Computed values

| formula | symmetry | system | functional | remark | result | experimental value |
|---|---|---|---|---|---|---|
| Mg2PbSnSe4 | Pmm2, No. 25 | neutral missing selenium atom (v_Se) (site 3 of 4), calculated in a cell of 32 atoms | GGA-PBEsol | - | calculated max. energy gap near EF 0.277 eV; calculated ε(lowest unoccupied) − ε(highest occupied) 0.277 eV | - |
| tritin tetroxide (Sn3O4) | P21/c, No. 14 | copper-for-tin substitution (Cu_Sn) (6-fold site), substituted fraction x = 1/12 | HSE | doubtful: the moment doesn't fit the electron count, so bands are partly filled on this k-mesh | calculated max. energy gap near EF 0.994 eV; calculated ε(lowest unoccupied) − ε(highest occupied) 0.000 eV; M_tot per cell 1.75 μ_B; max. atomic spin moment ms 1.083 μ_B | Sn3O4 (P21/c): band gap 2.46 eV (powder, nanostructure, UV-vis diffuse reflectance) |
| Ca2ZrPt3Ge4 | P-4m2 | neutral Pt vacancy (5-fold site), 30-atom cell, from the pure elements | optB88-vdW | doubtful: it includes the strain energy of another functional's geometry | energy of formation 1.31 eV | - |
| ordered WS1.5Te0.5 | Cm, No. 8 | atomically thin sheet, 1L nanosheet | HISS | doubtful | electron affinity 4.25 eV | - |
| ordered CuIn0.5Ga0.5S2 | I-42m, No. 121 | silver-for-copper substitution (Ag_Cu), substituted fraction x = 1/8 | r²SCAN | - | substitution energy E_sub 0.50 eV | - |
| BeCN2 | I-42d, No. 122 | zinc-for-beryllium substitution (Zn_Be), substituted fraction x = 1/12 | HSE | - | calculated max. energy gap near EF 5.698 eV; calculated ε(lowest unoccupied) − ε(highest occupied) 5.698 eV | - |
| HfPt2NiSi4 | Pm, No. 6 | neutral antisite hafnium on the nickel sublattice (Hf_Ni), calculated in a cell of 32 atoms | GGA-PBEsol | - | average displacement of first-nearest-neighbor atoms away from the defect site 0.098 Å; maximum atomic displacement in the host lattice 0.469 Å | - |
| Ti5Te8 | C2/m, No. 12 | neutral carbon interstitial (C_i), calculated in a cell of 26 atoms | HSE | - | near-Fermi-level density of states (DOS, window half-width ≈ 0.4 eV) 0.411 states/eV per atom | - |
| vacancy-ordered double perovskite cesium tin(IV) bromide | - | - | r²SCAN | - | enthalpy of formation -1.57 eV/atom | - |
| TaWMoCo9 | R3m, No. 160 | - | HSE | - | near-Fermi-level density of states (DOS, window half-width ≈ 0.4 eV) 0.416 states/eV per atom | - |
| MgSc4Ag | P4/mmm, No. 123 | (1 1 0) facet, 9.2 Å thick film | PET-OMat-S (machine-learned potential) | - | surface energy 0.96 J/m2 | - |
| Ca2Ag | I4/mcm, No. 140 | neutral oxygen interstitial (O_i), 24-atom simulation cell, Ag-rich chemical potentials | HSE | doubtful: it includes the strain energy of another functional's geometry | energy of formation -5.14 eV | - |
| D019 WIr3 | P63/mmc, No. 194 | - | r²SCAN+D3(BJ)-ATM | - | enthalpy of formation -0.36 eV/atom | - |
| PtCoGe | P3m1 | (11-20) surface, 8.1 Å film | GGA-PBEsol | - | near-Fermi-level density of states (DOS, window half-width ≈ 0.2 eV) 0.971 states/eV per atom; DOS spin polarization near EF -46.52 %; max. atomic spin moment ms 1.584 μ_B | - |
| Sr4RuFe3O12 | P4/mmm, No. 123 | neutral antisite ruthenium on the iron sublattice (Ru_Fe) (site 1 of 3), calculated in a cell of 40 atoms | GGA-PBEsol | doubtful: the cell isn't fully relaxed | near-Fermi-level density of states (DOS, window half-width ≈ 0.4 eV) 0.496 states/eV per atom; DOS spin polarization near EF 24.57 %; M_tot per cell 19.78 μ_B; max. atomic spin moment ms 3.105 μ_B | - |
| Ba3ScSn2O9 | P-3m1, No. 164 | titanium-for-tin substitution (Ti_Sn), substituted fraction x = 1/6 | GGA-PBEsol | doubtful | substitution energy E_sub -4.58 eV | - |
| TaW3Mo4 | P2/m, No. 10 | - | r²SCAN | - | B0 281 GPa | - |
| V2Ni3 | Cmcm, No. 63 | (1 0 0) facet, 12.6 Å thick film | r²SCAN+rVV10 | - | calculated E_gap 0.00 eV | - |
| Mn3Co2Pt2Ni5 | Pm | Ag substituting for Pt (next to 4 Co, 4 Mn, 2 Ni and 2 Pt), 1 in 4 | GGA-PBEsol | - | substitution energy E_sub 1.41 eV | - |
| CrPt2Al | P4/mmm, No. 123 | neutral missing chromium atom (v_Cr), calculated in a cell of 32 atoms | MS1 | - | near-Fermi-level density of states (DOS, window half-width ≈ 0.4 eV) 0.458 states/eV per atom; DOS spin polarization near EF 33.60 %; M_tot per cell 26.02 μ_B; max. atomic spin moment ms 3.384 μ_B | - |
| V3W3Mo | P-1 | (010) surface, 12.6 Å film | LDA | - | E_vac − EF 4.35 eV | - |
| UPd5Al2 | Fmmm, No. 69 | neutral missing aluminum atom (v_Al), supercell size: 32 atoms, reference: pure elements | SevenNet-0 (machine-learned potential) | - | energy of formation 1.46 eV | - |
| TiCoNi4Al4 | Cm, No. 8 | - | r²SCAN | - | lattice parameter along the a axis 12.20 Å; unit-cell parameter b 4.074 Å; c 5.007 Å; ρ_calc 6.235 g/cm^3; mean nearest-neighbour (NN) spacing 2.459 Å; ∠(a, c) of the conventional cell 105.8 degrees | - |
| Mg2HfGeO6 | R3 | - | SCAN | doubtful | direction-averaged hole mass mh (harmonic mean) 1.655 m0 | - |